Crystal  Space group  System  Theory  Remark  Result  measured
cristobalite-type boron orthophosphate  -  -  DFT (PBE)  doubtful: it includes the strain energy of another functional's geometry  formation energy -2.2 eV atom⁻¹  -
CaAl2Ga2  P-3m1  -  DFT (PBEsol)  -  c-axis resistivity–mean free path product 21.71 10⁻¹⁶ Ω m²  -
antifluorite disodium sulfide  Fm-3m  -  PBEsol on HSE06 bands+SOC  -  direction-averaged μe at 300 K 82.77 cm²/Vs  -
PtAg3  Pm-3m  -  DFT (PBEsol)  -  cell volume per atom 16 Å3/atom  -
ScInN2  R-3m  -  vdW-DF-cx  -  calculated band gap Eg 1.0 eV  -
zinc-blende CdSe  F-43m  +0.5% biaxial strain in the (001) plane  PET-OMAD-S (machine-learned potential)  -  cell volume per atom 28 Å3/atom  unstrained CdSe (P63mc): volume 28.05 Å³/atom (diffraction)
AlCaSiH  P3m1  -3% biaxial strain in the (0001) plane  PBEsol+D3  -  calculated band gap Eg 0.3 eV  -
zinc blende indium monophosphide  F-43m  -1.5% biaxial strain in the (001) plane, other dimensions held  GFN1-xTB (tight binding)  -  ΔE vs. the undeformed cell 5.709 meV atom⁻¹; average in-plane normal stress (+ tensile, − compressive) -2.376 GPa  -